DFT (PBEsol) gives BiSbSe3 in Cc, No. 9 (remark: doubtful: it includes the strain energy of another functional's geometry) an enthalpy of formation of -0.20 eV/atom.
DFT (PBE) gives ordered NaTa0.5Nb0.5O3 in R3, No. 146 a lattice parameter a of 5.544 Å, a c lattice constant of 13.82 Å, a ρ of 5.628 g/cm^3, an average nearest-neighbor distance ⟨dNN⟩ of 2.026 Å and a mean interatomic distance between sodium and its 6 nearest neighbouring atoms of 2.522 Å.
SevenNet-0+D3(BJ) (machine-learned potential) gives ordered Al0.5Ga0.5N in P3m1, No. 156 (3 + 3 superlattice) an average volume per atom of 10.9 Å³ per atom.
PET-OMat-S (machine-learned potential) gives half-Heusler MgCuSn an average volume per atom of 20.2 Å³ per atom. Experiment gives MgCuSn (F-43m) a volume of 20.09 Å³/atom (diffraction).
DFT (PBE) gives PdNiSeTe in P3m1, No. 156 an enthalpy of formation of -0.24 eV/atom.
DFT (PBEsol) predicts that K2TlInO2Se2 in Pmm2, No. 25 (1 + 1 superlattice) has a ρ of 4.654 g/cm^3, an average nearest-neighbor distance ⟨dNN⟩ of 2.381 Å, a lattice parameter a of 3.607 Å, a lattice parameter b of 4.239 Å, a c lattice constant of 13.71 Å and a mean interatomic distance between indium and its 2 nearest neighbouring atoms of 2.120 Å.
DFT-LDA predicts that a sheet of WSe2 (two layers, turned 180°, Se over a hollow) has an adhesion energy between the two layers of 0.156 J/m2.
MACE-MPA-0 (machine-learned potential) gives SrBaHfSnO6 in P4/mmm, No. 123 (2 + 2 superlattice) an enthalpy of formation of -2.93 eV/atom.
MACE-MPA-0 (machine-learned potential) gives SrMg2Bi2 in P-3m1, No. 164 an average volume per atom of 32.6 Å³ per atom.
r²SCAN+rVV10 gives ordered Mo0.5W0.5GeSi in P4mm, No. 99 (2 + 2 superlattice) an average DOS within approximately ±0.4 eV of the Fermi level of 0.127 states/eV per atom.
RPBE gives ordered NiCuAl0.5In0.5 in P3m1, No. 156 (1 + 1 superlattice) an average DOS within approximately ±0.4 eV of the Fermi level of 0.607 states/eV per atom.
DFT (PBE) predicts that Cd3ZnS2TeSe in Pm (3 + 3 superlattice) has a ρ of 5.035 g/cm^3, an average nearest-neighbor distance ⟨dNN⟩ of 2.548 Å, a lattice parameter a of 7.062 Å, a lattice parameter b of 4.255 Å, a c lattice constant of 22.17 Å and a β (conventional cell) of 90.01 degrees.
PBE+D3(BJ) predicts that a sheet of TaSTe (two layers, turned 180°, S over Te) (remark: doubtful) has an electron work function of 4.14 eV.
rev-vdW-DF2 predicts that ordered GeS0.75SeTe0.25 in P3m1, No. 156 has an average volume per atom of 22.3 Å³ per atom.
DFT-LDA gives ordered Hf0.25Zr0.25Ti0.5Si0.5Ge0.5 in Pm, No. 6 (1 + 1 superlattice) an average DOS within approximately ±0.4 eV of the Fermi level of 0.364 states/eV per atom.
DFT (PBE) predicts that Mo2NiAg in Pmm2 has an enthalpy of formation of 0.34 eV/atom.
PBE+D3(BJ) predicts that ZrSnSe2S2 in P2/m, No. 10 (2 + 2 superlattice) has a ρ of 4.991 g/cm^3, an average nearest-neighbor distance ⟨dNN⟩ of 2.585 Å, a lattice parameter a of 6.580 Å, a lattice parameter b of 3.695 Å, a c lattice constant of 11.83 Å and a β (conventional cell) of 91.36 degrees.
HSE06@PBE gives ordered PbSi0.5Ge0.5C2 in P3m1, No. 156 (1 + 1 superlattice) a calculated energy gap of 1.05 eV.
PBE+D3(BJ) gives a sheet of ordered In0.5Ga0.5S (two layers, turned 180°, S over In) (remark: doubtful) an IP of 6.34 eV.
PET-MAD-S 1.6 (machine-learned potential) predicts that ordered Hf0.5Zr0.5WC in P3m1, No. 156 (1 + 1 superlattice) has an average volume per atom of 14.0 Å³ per atom.
DFT (PBEsol) gives ordered Cd0.25Mg0.25Zn0.5Se in P3m1, No. 156 a hole effective mass (harmonic mean over directions) of 0.306 m_0, a Hill shear modulus of 19.50 GPa, a Young's modulus E in the Hill approximation of 52.38 GPa, a C11 of 81.88 GPa, a C12 of 43.95 GPa and a C13 of 37.62 GPa.
PET-OMAD-S (machine-learned potential) predicts that CsSnBrCl2 in P4/mmm has a C44 of 4.21 GPa and a highest Gamma-point phonon wavenumber of the calculated cell of 86.68 cm⁻¹.
PBE+D3 gives ordered Al0.5Ga0.5P in P-4m2, No. 115 (4 + 4 superlattice) an average electron effective mass of 0.37 m_0.
DFT (PBE) predicts that ordered Sc0.5Al0.5BN2 in P3m1, No. 156 (2 + 2 superlattice) (remark: doubtful: it includes the strain energy of another functional's geometry) has an enthalpy of formation of -0.98 eV/atom.
DFT (PBEsol) predicts that ScTlSeS in P21/m, No. 11 (2 + 2 superlattice) has an average volume per atom of 23.6 Å³ per atom.
DFT (PBEsol) predicts that ordered YNbN2Se0.5S0.5 in P3m1, No. 156 (2 + 2 superlattice) has a ρ of 5.910 g/cm^3, an average nearest-neighbor distance ⟨dNN⟩ of 2.197 Å, a lattice parameter a of 3.653 Å, a c lattice constant of 25.81 Å, a mean interatomic distance between sulfur and its 6 nearest neighbouring atoms of 2.803 Å and a mean interatomic distance between selenium and its 6 nearest neighbouring atoms of 2.902 Å.
WC gives Pt2NiPdSi2 in P-4m2, No. 115 (2 + 2 superlattice) an enthalpy of formation of -0.61 eV/atom.
DFT (PBE) predicts that Y2PtAuZn2 in P4mm, No. 99 (2 + 2 superlattice) (remark: doubtful: it includes the strain energy of another functional's geometry) has an enthalpy of formation of -0.65 eV/atom.
MACE-MPA-0 (machine-learned potential) gives TiCrN2 in P4/mmm, No. 123 (3 + 3 superlattice) (remark: not the ground state) an enthalpy of formation of -1.09 eV/atom.
B3PW91 gives MoTeSe in R3m, No. 160 a calculated energy gap of 1.48 eV.
DFT (PBEsol) gives MgCuO2 in P-6m2 an average volume per atom of 10.8 Å³ per atom.
r2SCAN meta-GGA gives HfTiMo2CN3 in P3m1, No. 156 (1 + 1 superlattice) (remark: doubtful) an average DOS within approximately ±0.4 eV of the Fermi level of 0.620 states/eV per atom.